Computed values

PBEsol run on CoPd5 in P-6m2, +0.8% biaxial strain in the (0001) plane (remark: doubtful) finished: magnetocrystalline anisotropy energy (positive for an easy axis) = 0.067 meV per atom, uniaxial magnetocrystalline anisotropy constant Ku (positive for easy axis) = 0.757 MJ/m³
PBEsol run on CoPt6Sn in P4/mmm (remark: doubtful) finished: magnetocrystalline anisotropy energy (positive for an easy axis) = -0.032 meV per atom, uniaxial magnetocrystalline anisotropy constant Ku (positive for easy axis) = -0.343 MJ/m³
PBEsol run on CoPd2Re in I4/mmm, at the lattice parameters of MnPd2Co (remark: doubtful) finished: magnetocrystalline anisotropy energy (positive for an easy axis) = 0.035 meV per atom, uniaxial magnetocrystalline anisotropy constant Ku (positive for easy axis) = 0.417 MJ/m³
PBEsol run on Co2BaSi in P6_3/mmc, under biaxial strain of -2.4% in the (0001) plane (remark: doubtful) finished: magnetocrystalline anisotropy energy (positive for an easy axis) = -0.019 meV per atom
BEEF-vdW run on CoIrRu in P3m1, at 12 GPa (remark: doubtful) finished: magnetocrystalline anisotropy energy (positive for an easy axis) = 0.435 meV per atom, uniaxial magnetocrystalline anisotropy constant Ku (positive for easy axis) = 5.428 MJ/m³, atomic orbital magnetic moment (most magnetic element) = 0.094 μ_B
LDA run on Ni4PtCoMn4 in P4/m (remark: not the ground state; doubtful) finished: magnetocrystalline anisotropy energy (positive for an easy axis) = 0.039 meV per atom, uniaxial magnetocrystalline anisotropy constant Ku (positive for easy axis) = 0.580 MJ/m³, atomic orbital magnetic moment (most magnetic element) = 0.033 μ_B
LDA run on Ni2PdPtMn2 in P4/mmm, at 2 GPa (remark: doubtful) finished: magnetocrystalline anisotropy energy (positive for an easy axis) = 0.346 meV per atom, uniaxial magnetocrystalline anisotropy constant Ku (positive for easy axis) = 4.534 MJ/m³
PBEsol run on Ag2Au5V in I4/mmm (remark: doubtful) finished: magnetocrystalline anisotropy energy (positive for an easy axis) = 0.239 meV per atom, uniaxial magnetocrystalline anisotropy constant Ku (positive for easy axis) = 2.312 MJ/m³
PBEsol run on Ni7Co in I4/mmm (remark: doubtful) finished: magnetocrystalline anisotropy energy (positive for an easy axis) = -0.007 meV per atom
WC run on NiCo3 in P-6m2, at 4 GPa (remark: doubtful: differences from other cells or methods may come from unequal k-meshes, smearings or other settings) finished: magnetocrystalline anisotropy energy (positive for an easy axis) = 0.008 meV per atom, uniaxial magnetocrystalline anisotropy constant Ku (positive for easy axis) = 0.123 MJ/m³
rev-vdW-DF2 run on 1T-VTe2, under biaxial strain of -3% in the (0001) plane (remark: doubtful) finished: magnetocrystalline anisotropy energy (positive for an easy axis) = -0.149 meV per atom
PBEsol run on Au7Co in I4/mmm, at the lattice parameters of CoPd7 (remark: doubtful) finished: magnetocrystalline anisotropy energy (positive for an easy axis) = -0.061 meV per atom
PBEsol run on HgPt6Fe in P4/mmm, at the lattice parameters of FePt6Zn (remark: doubtful) finished: magnetocrystalline anisotropy energy (positive for an easy axis) = -0.041 meV per atom, uniaxial magnetocrystalline anisotropy constant Ku (positive for easy axis) = -0.455 MJ/m³
PBEsol run on PtCo2Pd in P3m1, on the lattice of FeCo2Pd (remark: doubtful) finished: magnetocrystalline anisotropy energy (positive for an easy axis) = 0.183 meV per atom, uniaxial magnetocrystalline anisotropy constant Ku (positive for easy axis) = 2.468 MJ/m³
rVV10 run on NiCo4RhCu2 in P4/mmm (remark: doubtful: the result may have an error that comes from the set-up or the analysis) finished: magnetocrystalline anisotropy energy (positive for an easy axis) = -0.005 meV per atom, uniaxial magnetocrystalline anisotropy constant Ku (positive for easy axis) = -0.062 MJ/m³
PBEsol run on PdCo4Ni in P3m1 (remark: doubtful) finished: magnetocrystalline anisotropy energy (positive for an easy axis) = 0.061 meV per atom, uniaxial magnetocrystalline anisotropy constant Ku (positive for easy axis) = 0.869 MJ/m³
LDA run on Ni4Pt3Mn in P4/mmm, under biaxial strain of +0.5% in the (001) plane (remark: not the ground state; doubtful) finished: magnetocrystalline anisotropy energy (positive for an easy axis) = 0.149 meV per atom, uniaxial magnetocrystalline anisotropy constant Ku (positive for easy axis) = 1.979 MJ/m³, atomic orbital magnetic moment (most magnetic element) = 0.010 μ_B, strain-induced change in total energy = 5.020 meV per atom, average in-plane stress (tensile positive) = 0.612 GPa
rVV10 run on Cu6MnTa in P4/mmm (remark: doubtful) finished: magnetocrystalline anisotropy energy (positive for an easy axis) = 0.014 meV per atom, uniaxial magnetocrystalline anisotropy constant Ku (positive for easy axis) = 0.169 MJ/m³
LDA run on Fe5Mn2Ti in I4/mmm (remark: doubtful) finished: magnetocrystalline anisotropy energy (positive for an easy axis) = 0.025 meV per atom, uniaxial magnetocrystalline anisotropy constant Ku (positive for easy axis) = 0.392 MJ/m³, atomic orbital magnetic moment (most magnetic element) = 0.030 μ_B
PBEsol run on In2CoSc3 in P4/mmm (remark: doubtful: differences from other cells or methods may come from unequal k-meshes, smearings or other settings) finished: magnetocrystalline anisotropy energy (positive for an easy axis) = -0.002 meV per atom, uniaxial magnetocrystalline anisotropy constant Ku (positive for easy axis) = -0.018 MJ/m³
PBEsol run on PdPtCoFe in Pmmm (remark: doubtful) finished: magnetocrystalline anisotropy energy (positive for an easy axis) = -0.362 meV per atom, uniaxial magnetocrystalline anisotropy constant Ku (positive for easy axis) = -4.444 MJ/m³
LDA run on CdNiPt4 in P4/mmm (remark: doubtful: differences from other cells or methods may come from unequal k-meshes, smearings or other settings) finished: magnetocrystalline anisotropy energy (positive for an easy axis) = 0.002 meV per atom, uniaxial magnetocrystalline anisotropy constant Ku (positive for easy axis) = 0.019 MJ/m³
PBEsol run on PtMnS2 in R-3m (remark: doubtful) finished: magnetocrystalline anisotropy energy (positive for an easy axis) = 0.040 meV per atom, uniaxial magnetocrystalline anisotropy constant Ku (positive for easy axis) = 0.430 MJ/m³
EV93 run on Fe2NiB2 in P4/mbm (remark: doubtful) finished: magnetocrystalline anisotropy energy (positive for an easy axis) = -0.055 meV per atom, uniaxial magnetocrystalline anisotropy constant Ku (positive for easy axis) = -1.066 MJ/m³, atomic orbital magnetic moment (most magnetic element) = 0.027 μ_B
PBEsol run on ZnPt2Fe in P4/mmm (remark: doubtful) finished: magnetocrystalline anisotropy energy (positive for an easy axis) = 0.070 meV per atom, uniaxial magnetocrystalline anisotropy constant Ku (positive for easy axis) = 0.818 MJ/m³
PBEsol run on PbMn2YSi in I4mm (remark: not the ground state; doubtful) finished: magnetocrystalline anisotropy energy (positive for an easy axis) = 0.378 meV per atom, uniaxial magnetocrystalline anisotropy constant Ku (positive for easy axis) = 3.374 MJ/m³
PBEsol run on Ni5Co3 in P4/mmm (remark: doubtful) finished: magnetocrystalline anisotropy energy (positive for an easy axis) = 0.040 meV per atom, uniaxial magnetocrystalline anisotropy constant Ku (positive for easy axis) = 0.618 MJ/m³
PBEsol run on Mn3FePt2 in P4/mmm (remark: doubtful) finished: magnetocrystalline anisotropy energy (positive for an easy axis) = 0.382 meV per atom, uniaxial magnetocrystalline anisotropy constant Ku (positive for easy axis) = 4.713 MJ/m³
PBEsol run on NiPd2Co2 in I4mm (remark: doubtful) finished: magnetocrystalline anisotropy energy (positive for an easy axis) = -0.069 meV per atom, uniaxial magnetocrystalline anisotropy constant Ku (positive for easy axis) = -0.912 MJ/m³
PBEsol run on PtCo3 in I4/mmm (remark: doubtful) finished: magnetocrystalline anisotropy energy (positive for an easy axis) = -0.163 meV per atom, uniaxial magnetocrystalline anisotropy constant Ku (positive for easy axis) = -2.236 MJ/m³ [experimental value: PtCo3 (hexagonal, P63/mmc): magnetic anisotropy constant 2 MJ/m³]
LDA run on L10 CoPt in P4/mmm (remark: doubtful) finished: magnetocrystalline anisotropy energy (positive for an easy axis) = 1.035 meV per atom, uniaxial magnetocrystalline anisotropy constant Ku (positive for easy axis) = 13.19 MJ/m³ [experimental value: magnetic anisotropy constant 4.9 MJ/m³]
PBEsol run on Ag3Ni in P4/nmm, at the lattice parameters of NiPt3 (remark: doubtful: the differences between the cells may be largely numerical noise or rounding) finished: magnetocrystalline anisotropy energy (positive for an easy axis) = -0.010 meV per atom, uniaxial magnetocrystalline anisotropy constant Ku (positive for easy axis) = -0.119 MJ/m³